| compound | space group | system | experimental value | functional | result |
|---|---|---|---|---|---|
| cubic titanium(I) fluoride | Fm-3m, No. 225 | at a pressure of 10 GPa | - | SCAN | calculated Eg 0.0 eV |
| rock salt hafnium(IV) carbide | - | - | shear modulus = 179 GPa (ceramic, 298 K, self-bonded sintered compact), Young's modulus = 461 GPa (B1 NaCl, 298 K), C11 = 500 GPa, C12 = 114 GPa (B1 NaCl, 298 K), C44 = 180 GPa | DFT-LDA | DOS within ~0.2 eV of EF 0.144 states/eV per atom; VRH shear modulus G 197.4 GPa; Young's modulus (Voigt–Reuss–Hill average) 475.4 GPa; C11 580.6 GPa; C12 111.4 GPa; C44 175.8 GPa |